Simulation summary

Crystal & Symmetry & Method & ΔEf [eV per atom] & expt. \\
\hline
CdP2 & Pna21 & r²SCAN & -0.20 & - \\
Cu₃Ga₂O₁₈Se₆ & P2₁/c & r²SCAN & -1.02 & - \\
Hf₃Te₂ & I4/mmm & vdW-DF-cx & -0.62 & - \\
LiRh2Sb & Fm-3m & r2SCAN+rVV10 & -0.61 & - \\
La₂O₇Zr₂ pyrochlore & - & r2SCAN+rVV10 & -3.87 & formation enthalpy -4102 kJ/mol (powder, 298 K, high-temperature oxide melt drop solution calorimetry) \\
α-SeTi₂ & - & r2SCAN+rVV10 & -0.96 & - \\
Li4MnNb2WO12 & P1 & r²SCAN & -2.50 & - \\
O₁₂Te₃W & P1̄ & r2SCAN+rVV10 & -1.33 & - \\
Ba₈O₂₄Ta₇ & P3̄m1 & r²SCAN & -3.25 & - \\
HfSe₄Sn₂ & R3̄m & r2SCAN+rVV10 & -0.87 & - \\
Ga2SiTe & P-4m2 & r²SCAN & -0.18 & - \\
Cu2GaAlS4 & I-4 & r²SCAN & -0.84 & - \\
AlKTe₂ & C2/c & HSE06+D3 & -0.90 & - \\
AlNi₄ & P4/mmm & r²SCAN & -0.33 & - \\
CdGa₄Sb₄Se & Cm & r2SCAN+rVV10 & -0.28 & - \\
KLiMgTe2 & P3m1 & r²SCAN & -1.22 & - \\
VWZr & Imma & r²SCAN & -0.07 & - \\
As₂Sb₄Se₃ & C2/m & r2SCAN+rVV10 & -0.09 & - \\
Ba₃Cl₂Ga₅KSe₁₀ & P1 & r2SCAN+rVV10 & -1.49 & - \\
Zn2TiO4 & P4322 & r2SCANh & -2.40 & formation enthalpy -1649.8 kJ/mol (tetragonal, 298 K) \\
AuCaSb & F4̄3m & r²SCAN & -0.92 & - \\
Fe₅Ni₆Si & C2/m & r²SCAN & -0.17 & - \\
Ba2HgO3 & R-3m & HSE & -1.95 & - \\
AgO₆TeV & P3̄1c & r2SCAN+U & -1.40 & - \\
ordered Mg₀.₂₅Cd₀.₂₅Zn₀.₅O & I4̄2m & r2SCAN+rVV10 & -1.83 & - \\
K3NaH4 & Pm-3m & r²SCAN & -0.25 & - \\
In₂Ti₅ & C2/m & r²SCAN & -0.20 & - \\
HfZr3O & Pm-3m & r²SCAN & -1.19 & - \\
Pd₂TeTl & P6̄m2 & r2SCAN+rVV10 & -0.29 & - \\
AlN₇O₂Si₅Sr & P1 & r²SCAN & -1.75 & - \\
Co₂Gd₂In & Cmmm & r²SCAN & -0.30 & - \\
FeGaMn & P6₃/mmc & r²SCAN & -0.10 & - \\